Simulation summary

Crystal  Space group  System  Theory  Remark  Result  lab value
KZr3C2S2  No. 166  -  r²SCAN  -  B_0 118 GPa  -
Ru2AlSi2  No. 139  -  r²SCAN  -  enthalpy of formation -0.7 eV atom⁻¹  -
β-zirconium molybdate  -  potassium interstitial  the study of a defect (r2SCAN, against HSE06's band edges, with one trapped carrier's self-interaction removed)  -  ΔE_f of the defect at midgap under optimal growth conditions for its formation 0.08 eV; E_f(K_i) at E_F = E_VBM + E_g/2 with μ_K at its elemental value -3.26 eV  -
BaV2O6  Pmc21  -  r²SCAN  -  enthalpy of formation -2.8 eV atom⁻¹  BaV2O6 (C222): formation enthalpy = -2280 kJ/mol, or -2.63 eV/atom (298 K, thermochemical tables)
Rb2Ga2O(BO3)2  No. 14  -  r²SCAN  -  enthalpy of formation -2.3 eV atom⁻¹  -
WAl3 (001) surface  No. 5  -  r²SCAN  -  vacuum work function 4.1 eV  -
Nd2Pd2Pb  No. 127  -  r²SCAN  -  average volume per atom 24 A^3/atom  -
CaAlSiN3  Cc  -  r²SCAN  -  shear elastic modulus 101 GPa; modulus of elasticity 256 GPa  -
Ba3Ga3PaGe2O14  P321  -  r²SCAN  -  B_0 87 GPa  -
TlAsS3  Immm  (010) surface  r2SCAN+rVV10  -  E_surf 0.2 J/m2  -
ScHf2Ge4VSe12 (110) surface  No. 5  -  r2SCAN+rVV10  -  E_surf 0.3 J/m2  -
Ga2TiS4  No. 156  -  HSE  -  average volume per atom 24 A^3/atom  -
Zr4BN (110) surface  No. 74  -  GGA-PBEsol  -  vacuum work function 3.7 eV  -
pyrochlore lutetium titanate  -  compare: structure  LDA against the same structure relaxed again  -  LDA energy relative to the lower-energy structure reported for its trial -28 meV/atom  -
PbZn2O4  No. 148  -  r²SCAN  -  enthalpy of formation -1.3 eV atom⁻¹  -
LaFe2Al3  No. 191  -  r²SCAN  -  enthalpy of formation -0.3 eV atom⁻¹  -
Nb3Ir  Pm-3n  (310) surface  r²SCAN  -  E_surf 2.8 J/m2  -
Nb2CSe2  No. 165  -  r2SCAN+rVV10  -  enthalpy of formation -0.9 eV atom⁻¹  -
Sb3AsI12Br8Cl24  No. 2  -  rev-vdW-DF2  -  enthalpy of formation -0.4 eV atom⁻¹  -
LuHO (lutetium oxyhydride)  No. 62  -  r²SCAN  -  magnetization M 0.0 μB per atom  -
NaCu2Ta4O12  No. 115  -  r²SCAN  -  magnetization M 0.1 μB per atom  -
Ba2Ge  No. 225  -  HSE  -  calculated minimum direct energy gap 0.35 eV; calculated band gap with SOC 0.33 eV  -
KGeP  No. 160  -  HSE06+D3  -  average volume per atom 24 A^3/atom  -
Dy3YSe6  No. 148  calcium at the dysprosium position  r2SCAN, against HSE06's band edges  4f levels left out  defect donor level below the conduction band edge 2.81 eV; depth of the impurity acceptor level above the top of the valence band 0.34 eV; min(E_T − E_V, E_C − E_T) for the deepest defect level 0.34 eV  -